Q: What does DFT-PBEsol give for CHfNTi in P4/mmm (-0.8% uniaxial strain along [001])?
A: The unit-cell edge length a is 3.156 Å, the lattice parameter c is 4.335 Å, the mass per unit volume is 9.705 g/cm3, the mean NN distance is 2.167 Å, the shortest Hf nearest-neighbour distance is 2.167 Å and the distance from hafnium to the furthest atom in its first coordination sphere is 2.232 Å.

Task: estimate the RPBE result for a 2D slab of GaS.
Answer: EA 4.10 eV

Q: What does PET-OMAD-S+D3(BJ) (machine-learned potential) give for GaAl4P5 in Cm?
A: The frequency of the lowest Γ-point optical mode (negative values denote imaginary frequencies) is 90.89 cm-1.

In experiments on GaLiO2 (Pna21), the electronic permittivity is 2.93 (along b, by spectroscopic ellipsometry) and the refractive index is 1.7477 (single crystal, at 500 nm, least principal value).
Q: What does DFT-PBEsol give for GaLiO2 in I41/amd?
A: The frequency of the lowest Γ-point optical mode (negative values denote imaginary frequencies) is 173.8 cm-1, the mean clamped-ion dielectric constant is 4.010, the polarization-averaged long-wavelength refractive index is 2.002 and the birefringence n∥ − n⊥ relative to the optic axis is -0.004.

Task: estimate the DFT-PBEsol result for Fe13Pt3 in P4/mmm (on the lattice of Fe13Co3).
Answer: mean density of states in a window of roughly ±0.4 eV centred on EF 1.018 states/eV per atom, spin polarization P close to the Fermi level -17.63 % and largest local spin magnetic moment μ_spin 2.464 μB

Q: What does DFT-PBEsol give for Mn3O6S in R3?
A: The largest local spin magnetic moment μ_spin is 4.376 μB.

Q: What does PET-MAD-S 1.6 (machine-learned potential) give for ordered Ge0.7Si0.3 in R3m (-3% biaxial strain in the (0001) plane)?
A: The cell volume per atom is 21.0 Å³ per atom.

Task: estimate the PBE+U result for AlCoCsF6 in Imma.
Answer: unit-cell edge length a 7.170 Å, b 7.360 Å and lattice parameter c 10.35 Å

Task: estimate the SevenNet-l3i5 (machine-learned potential) result for AuIn2Sn in P3m1.
Answer: cell volume per atom 26.0 Å³ per atom

Experiment gives unstrained HfO2 (monoclinic, P21/c) a band gap of 5.7 eV.
Task: estimate the vdW-DF2 result for t-HfO2 (+1.6% uniaxial strain along [100], other dimensions held).
Answer: computed bandgap 4.42 eV

Task: estimate the DFT-r2SCAN result for CsNi2O18P6 in C2/m.
Answer: total magnetic moment per atom 0.19 μB/atom

As measured, SSeW (alloy, P63/mmc) has an optical gap of 1.77 eV (1 layer, micro-photoluminescence peak).
Q: What does DFT-PBE give for SSeW in Imm2?
A: The computed Eg (direct) is 1.399 eV.

Q: What does DFT-PBEsol give for FeO6Sr2V in P4/mmm?
A: The unit-cell edge length a is 3.812 Å, the lattice parameter c is 7.599 Å, the mass per unit volume is 5.686 g/cm3, the mean NN distance is 2.037 Å, the shortest V nearest-neighbour distance is 1.850 Å and the distance from vanadium to the furthest atom in its first coordination sphere is 1.906 Å.

Task: estimate the DFT-PBEsol result for cubic AsIn in F-43m (+2% uniaxial strain along [001], other dimensions held).
Answer: energy relative to the unstrained structure 2.681 meV/atom and uniaxial stress (tension positive) 1.526 GPa

Q: What does rSCAN give for LuZrPt4 in F-43m?
A: The computed bandgap is 0.00 eV.

As measured, C2FeN2S2 (C2/m) has a volume of 16.92 Å³/atom (10 K, diffraction).
Task: estimate the DFT (LDA) result for C2FeN2S2 in C2/m (remark: doubtful).
Answer: cell volume per atom 13.3 Å³ per atom